Q: What does r2SCANh give for BeBaSe₂ in I4̄2d?
A: The volume per atom is 25.1 Å^3/atom.

Q: What does r2SCAN give for MnIr2 in Cm?
A: The volume per atom is 14.0 Å^3/atom.

Task: estimate the r2SCAN result for SnLa₂O in Pnma.
Answer: total magnetic moment per atom 0.00 μB/atom

Task: estimate the r2SCAN+U result for Ti₃MnO₈ in P2/m.
Answer: volume per atom 11.7 Å^3/atom

Q: What does r2SCAN give for SnTh₂S₅ in Pnma?
A: The G is 38 GPa and the Young's modulus is 97 GPa.

Task: estimate the r2SCAN result for HgMg₆H₁₂ in R3̄.
Answer: total magnetic moment per atom 0.00 μB/atom

Experiment gives Hg3Cu6As4S12 (R3) a volume of 20.31 Å³/atom (diffraction).
Task: estimate the HSE06 result for aktashite (Hg₃Cu₆As₄S₁₂).
Answer: volume per atom 20.8 Å^3/atom

Task: estimate the r2SCAN+rVV10 result for AgS₂ in P2₁/c.
Answer: mass per unit volume 4.63 g/cc, energy relative to competing phases 130 meV per atom and cohesive energy of the solid 3.07 eV per atom

Task: estimate the r2SCAN result for H in an interstitial position in ordered PdIn₀.₇₅Ga₀.₂₅Sb in P4̄3m.
Answer: Eb of one added H atom -0.78 eV, excess volume of the cell with one added H atom over the pristine cell 6.6 Å³ and ΔM_tot of the cell on adding one H atom 0.00 μ_B

Q: What does r2SCAN give for AlCoSr₂O₆ in Fm3̄m?
A: The total magnetic moment per atom is 0.20 μB/atom.

Task: estimate the r2SCAN result for Sc37Si30S7 in Amm2.
Answer: calculated band gap 0.00 eV

Q: What does r2SCAN give for YCo4B4 in P42/nmc?
A: The G is 117 GPa and the Young's modulus is 302 GPa.